First-principles data

Calculations on Ag3Mg2TaO6 [#193] with r²SCAN yield a theoretical band gap of 1.99 eV.
Calculations on MoIrPd [#10] with r²SCAN yield a formation energy of -0.23 eV/atom.
With r²SCAN, we obtain for LiMg2Ni3 [#194] a magnetic moment of 0.00 μB/atom.
Calculations on RhBO3 [#167] with HSE yield a theoretical least direct gap of 3.23 eV.
With r2SCAN+rVV10, we obtain for K2HfTe3 [#12] a bulk modulus of 28 GPa.
Calculations on MgZnSi2P4 [#82] with HSE yield a theoretical band gap of 1.99 eV.
Calculations on Ac2Pd6Si [#59] with DFT-LDA yield a density of 11.16 g/cm³, an energy above competing phases of -22 meV/atom and a states at Fermi level of 0.30 per eV per atom.
With r²SCAN, we obtain for the (001) Fe5CoGe6 surface [#10] a surface energy of 1.28 J/m2.
With r2SCAN+rVV10, we obtain for In9Se8 [#187] a density of 5.06 g/cm³, a cohesive energy of 3.21 eV/atom and a states at Fermi level of 0.253 per eV per atom.
Calculations on the (11-26) Mg5Te4Se surface [#160] with r2SCAN+rVV10 yield a surface energy of 0.61 J/m2.
With HSE, we obtain for SrCa3O4 [#221] a theoretical band gap of 5.02 eV.
With HSE, we obtain for WMoSe4 [#40] a theoretical least direct gap of 1.70 eV. In experiments on WMoSe4 (alloy, P63/mmc), the smallest direct gap is 1.56 eV (optical absorption at room temperature).